We ran r²SCAN+rVV10 on hexagonal sodium phosphide [P63/mmc, #194] and found that its calculated band gap is 1.0 eV.
We ran DFT (PBEsol) on Sn2LaRbO6 [I-42m, #121] and found that its calculated band gap is 1.5 eV.
We ran DFT (PBE) on Ni7Co2Fe2Mn [Pmmm, #47] (-3% isotropic strain within the (001) plane) and found that its calculated band gap is 0.0 eV.
When ZnSnO3 (zinc metastannate) [R32, #155] (-3.6% biaxial strain parallel to (0001), zero out-of-plane strain) is calculated with HSE06@PBE, the calculated band gap is 3.2 eV. When unstrained ZnSnO3 (R-3) is measured, the band gap is 3.7 eV (powder, optical absorption).
We ran r2SCAN meta-GGA on YScO3 [R-3c, #167] (external pressure of 10 GPa) and found that its calculated band gap is 4.0 eV. In experiments on YScO3 (phase not stated), the band gap is 5.8 eV (film, co-sputtered on Ge).
When HfSSe [P3m1, #156] is calculated with GW (G0W0 from PBE), the calculated band gap is 1.3 eV.
When ordered ZnS0.5Se0.5 [P3m1, #156] (external pressure of 1 GPa) is calculated with DFT (PBE), the calculated band gap is 1.4 eV.
When NaBiS2 (sodium bismuth sulfide) [C2/m, #12] is calculated with PBEsol+D3, the calculated band gap is 1.4 eV. When NaBiS2 (alloy, Fm-3m) is measured, the band gap is 1.4 eV (nanostructure, optical absorption).